At the LDA level, Al3P2As (P3m1) shows an elastic constant C13 of 45.27 GPa, an elastic constant C33 of 163.0 GPa and an elastic constant C44 of 39.44 GPa.
According to GFN1-xTB (tight binding), GaB4N3As2 (Cm, monoclinic) (remark: doubtful: it relaxed to a cell whose proportions differ from the given one's by over 8%) has a reciprocal of the direction-averaged inverse hole effective mass of 0.815 m₀.
According to r2SCAN+rVV10, Sc2O3 (R3m) has a formation energy per atom of -3.8 eV per atom. Measurements on Sc2O3 (C-type (bcc), Ia-3) find a formation enthalpy of -1909 kJ/mol (298.15 K).
According to PBE0, Bi2Sr3O8 (R-3m, rhombohedral) (on the lattice of Sr3V2O8) has a calculated min. direct gap of 3.466 eV.
At the PBE+U level, Cu4NiGd2B4 (C2/m, monoclinic) shows a net magnetic moment μ of 1.3 μB/atom.
At the GGA-PBE level, Ta5N6 (P6_3/mcm, hexagonal) (-0.5% uniaxial strain along [11-20]) shows a volume per atom of 11 Å^3/atom. As measured, unstrained Ta5N6 (P63/mcm) has a volume of 10.92 Å³/atom (diffraction).
At the r2SCAN+D3(BJ) level, PI3 (P6_3, hexagonal) shows a volume per atom of 40 Å^3/atom.
According to HSE06@PBE, ZrHfSe4 (P-3m1, trigonal) (+1.5% biaxial strain in the (0001) plane) has a calculated band-gap energy of 1.0 eV.
At the GGA-PBE level, ZrMg4N4 (P-43m, cubic) shows a volume per atom of 13 Å^3/atom.
According to LAK, Ga3Fe (P4_2/mnm, tetragonal) (+1.2% biaxial strain in the (001) plane) has a reciprocal of the direction-averaged inverse hole effective mass of 1.208 m₀.
At the GGA-PBE level, TiHfBN (R3m, rhombohedral) (+1% biaxial strain in the (0001) plane) shows a calculated band-gap energy of 0.0 eV.
At the GGA-PBE level, matlockite-type LaOCl (+1.5% biaxial strain in the (001) plane) shows a lowest ω_opt(Γ) (< 0 if imaginary) of 90.46 cm-1, an average high-frequency dielectric constant of 4.291, a zero-frequency electronic refractive index (directional average) of 2.071 and an optical birefringence (extraordinary minus ordinary) of -0.060.
According to GGA-PBEsol, SnZrPb2O6 (I4mm, tetragonal) has a volume per atom of 14 Å^3/atom.
At the PBE+U level, BaCuHfO4 (I4mm) shows an electronic DOS in a window of about ±0.2 eV centered on the Fermi energy of 0.093 states/eV per atom.
At the GLLB-SC level, Sc2Ge2S5 (P-3m1, trigonal) shows an electron effective mass of 0.41 m₀.
According to LDA, Sn2GeSi5 (P-42m, tetragonal) has a volume per atom of 23 Å^3/atom.